Calculated properties

tetragonal TaCu₃ intermetallic (space group P4/mmm, no. 123) | HSE06 | V/N: 13.9 A^3/atom
Ba2GaSn (space group Amm2) | r2SCAN | V/N: 38.1 A^3/atom
tetragonal europium zinc gallium silicide EuZn₂GaSi (space group I4mm, no. 107) | PBEsol+D3(BJ)+U | V/N: 17.6 A^3/atom
tetragonal indium tin sulfide In₄SnS₃ (space group I4/mmm, no. 139) | HSE06 | V/N: 23.5 A^3/atom
tetragonal NbSi₂C₃ (space group I4̄m2, no. 119) | PBEsol | V/N: 11.6 A^3/atom
rhombohedral ZrSHCl (space group R3m, no. 160) | r2SCAN+D3(BJ) | V/N: 16.9 A^3/atom
tetragonal Pd₄Pt₄Ag intermetallic (space group I4/mmm, no. 139) | EAM (force field) | V/N: 14.9 A^3/atom
L12 Pt₃Mg | AM05 | V/N: 14.8 A^3/atom; vs experiment: Pt3Mg (P4/mmm): volume = 14.00 Å³/atom (diffraction)